How well do first-principles methods describe U2SiO8·2H2O (Fddd)?

Volume. Calculations give 12.52 Å³/atom with the RPA on the volume (on r2SCAN's orbitals), 12.73 Å³/atom with r2SCAN and 12.54 Å³/atom with r2SCAN+rVV10. Experiment gives 12.83 Å³/atom (diffraction).

Formation energy. Calculations give -2.434 eV/atom with r2SCAN+rVV10 and -2.422 eV/atom with r2SCAN. Experiment gives -4045 kJ/mol for U2SiH4O10, or -2.466 eV per atom (formation enthalpy, at 298 K, by oxide melt solution calorimetry).

Density. Calculations give 5.13 g/cm³ with r2SCAN and 5.21 g/cm³ with r2SCAN+rVV10. Experiment gives 5.088 g/cm³ (soddyite, from X-ray cell).